Y6P3TeS2 (C2/m, No. 12), applied [100]–[010] shear of +3.38% / optPBE-vdW / density of states within about 0.4 eV of the Fermi energy 0.351 states/eV per atom / energy difference ΔE with respect to the unstrained lattice 4.633 meV/atom / τ_shear 1.854 GPa
copper tin bromide Cu2SnBr6 (R-3, No. 148), under 4 GPa pressure / r2SCAN+D3(BJ) (remark: without LO-TO splitting) / maximum zone-center phonon frequency (no LO-TO splitting) 230 cm^-1
vanadium tungsten nitride VW2N3 (Cm, No. 8) / LDA (remark: doubtful: it includes the strain energy of another functional's geometry) / E_form -0.94 eV atom⁻¹
sodium cobalt oxide NaCoO2 (P4/nmm, No. 129) / GGA-PBEsol (remark: not the ground state; doubtful: two programs disagree under PBEsol) / lowest optical-branch frequency at the BZ center (negative for an imaginary mode) -168.3 cm^-1
hafnium tantalum nitride Hf3TaN (Pm-3m, No. 221) / PET-OMAD-S (machine-learned potential) / shear modulus (VRH average) 73.91 GPa / VRH Young's modulus 191.7 GPa / second-order elastic constant C11 228.4 GPa / second-order elastic constant C12 121.3 GPa / second-order elastic constant C44 91.74 GPa / Poisson's ratio (Voigt–Reuss–Hill average) 0.297
lutetium zinc carbide Lu2ZnC (P6_3/mmc, No. 194) / GGA-PBEsol / compression modulus 73 GPa
thallium lead iodide TlPbI3 (R-3, No. 148) / HISS / mean atomic volume 47.3 Å³ per atom [experimental value: TlPbI3 (Cmcm): volume 40.81 Å³/atom (diffraction)]
WMoSi2C4 (P3m1), +2% uniaxial strain along [0001], other dimensions held / r²SCAN / lowest optical-branch frequency at the BZ center (negative for an imaginary mode) 77.17 cm^-1
HfZrZnGa intermetallic (I-4m2, No. 119) / GGA-PBEsol / second-order elastic constant C13 99.00 GPa / second-order elastic constant C33 164.1 GPa / second-order elastic constant C44 94.24 GPa / Poisson's ratio (Voigt–Reuss–Hill average) 0.314 / v_L (polycrystal) 4.434 km/s / isotropic aggregate V_S 2.308 km/s
K2HfCl4Br2 (I4/m), on the lattice of Rb2HfCl4Br2 / r²SCAN / mean nearest-neighbour distance 2.679 Å / average K-site bond length (12 nearest neighbors) 3.711 Å
Ta2ZrTiN4 (Cmmm) / PET-MAD-S 1.6 (machine-learned potential) / lowest optical-branch frequency at the BZ center (negative for an imaginary mode) -182.0 cm^-1
In4NPSbAs (I-4, No. 82) / HSE06 / mean atomic volume 25.0 Å³ per atom